crystal; symmetry; case; functional; remark; static permittivity; experimental value
NaBiSTe; R3m, no. 160; -; r²SCAN; -; 47.9; -
SnGe2N4; Imma, no. 74; -; PBEsol; doubtful; 17.5; -
ceria (CeO2); Fm-3m; -4.5% biaxial strain in the (110) plane; r²SCAN; -; 24.2; unstrained CeO2 (Fm-3m): static permittivity 26 (bulk)
HfRhAs; F-43m, no. 216; on the lattice of TiRhAs; PBEsol; doubtful; 19.9; -
Be4Se3O; P-43m, no. 215; +1% uniaxial strain along [110]; r²SCAN; -; 10.1; -
CsNa2H2F; Immm, no. 71; -; r²SCAN; -; 8.5; -
LuF3; Pm-3m, no. 221; started as R-3c; r2SCAN+D3(BJ)-ATM; -; 6.1; LuF3 (Pnma): static permittivity 16.11 (along c, 295 K, polarized infrared reflectance)
zinc-blende ZnSe; F-43m; +1.5% uniaxial strain along [001]; r2SCAN+D3(BJ)-ATM; -; 9.4; unstrained ZnSe (zincblende, F-43m): static permittivity 9.2
Li2AlIrO4; P2/m, no. 10; +2% biaxial strain in the (100) plane, other dimensions held; r²SCAN; -; 26.1; -
monoclinic Ga2Se3; -; -0.8% biaxial strain in the (001) plane; PBEsol; doubtful; 12.4; -
NaYSeTe; I212121, no. 24; -0.8% biaxial strain in the (001) plane; PBEsol; doubtful: it relaxed to a cell whose proportions differ from the given one's by over 8%; 12.4; -
CaWO4; I41/a, no. 88; -; r2SCAN+D3(BJ); -; 10.4; static permittivity 10 (ceramic, microwave frequency, sintered 1150 C)
AgAlSiTe4; I-4, no. 82; -; r2SCAN+D4; -; 10.3; -
BaZnPH; P3m1, no. 156; -; PBEsol; -; 16.9; -
Mg5AsP7; Cm; -; r²SCAN; doubtful; 21.5; -
Ba3MoO6; C2/m, no. 12; +1% biaxial strain in the (010) plane; r²SCAN; -; 36.8; -